Hf3Nb2C3N2 (space group I4/mmm, #139) / HSE06 / average volume per atom: 11.6 Å^3/atom
PbSn4HgSe6 (space group P2/m, #10) / MS-PBEl / average volume per atom: 27.2 Å^3/atom
C5H5Cl3GaN (space group P2_1/c, #14) / LDA / average volume per atom: 13.0 Å^3/atom [measured: volume 14.96 Å³/atom (123 K, diffraction)]
Ca3SiO (space group Pnma), -2.25% uniaxial strain along [100] / PBEsol / average volume per atom: 20.0 Å^3/atom [measured: unstrained Ca3SiO (Pnma): volume 20.98 Å³/atom (diffraction)]
Mg2B3 (space group C2/m, #12) / rSCAN (remark: doubtful: the cell's symmetry or starting geometry may have kept it from a lower structure) / average volume per atom: 13.4 Å^3/atom
TaV2C2 (space group Cmc2_1, #36) / SevenNet-l3i5 (machine-learned potential) / average volume per atom: 10.7 Å^3/atom
BeMg4Se3Te2 (space group Imm2, #44) / PBEsol / average volume per atom: 26.7 Å^3/atom
C5H4N2O3Se2 (space group P-1, #2), 2 GPa / HSE06+D3 / average volume per atom: 10.8 Å^3/atom